Computed values

Crystal	Symmetry	System	observed	Theory	Result
CrB-type NbB	Cmcm, orthorhombic	(010) biaxial strain, ε = +1.5%	-	OFR2	electronic density of states near the Fermi level (within about 0.2 eV) 0.230 states/eV per atom; average band velocity magnitude at EF 5.761 10⁵ m/s; strain energy Es 9.423 meV per atom; mean biaxial stress (tension positive) 8.942 GPa
Sc4Au3In	R-3m	-1% biaxial strain in the (10-10) plane	-	r²SCAN+SOC	electronic density of states near the Fermi level (within about 0.2 eV) 0.651 states/eV per atom; strain energy Es 1.941 meV per atom; mean biaxial stress (tension positive) -1.575 GPa
L12 Ni3Co	Pm-3m	+2.4% biaxial strain in the (001) plane, other dimensions held	unstrained Ni3Co (alloy, Fm-3m): ordered moment 1.9 μB (for Co, neutron diffuse scattering)	PBEsol	electronic density of states near the Fermi level (within about 0.2 eV) 1.593 states/eV per atom; average band velocity magnitude at EF 2.109 10⁵ m/s; spin polarization near the Fermi level -79.93 %; maximum site-projected spin moment 1.751 μB; strain energy Es 18.37 meV per atom; mean biaxial stress (tension positive) 10.77 GPa
ordered Mo₀.₂₅W₀.₇₅	Immm, orthorhombic	(010) biaxial strain, ε = +2%	-	PBEsol	electronic density of states near the Fermi level (within about 0.2 eV) 0.496 states/eV per atom; average band velocity magnitude at EF 7.151 10⁵ m/s; strain energy Es 19.72 meV per atom; mean biaxial stress (tension positive) 9.760 GPa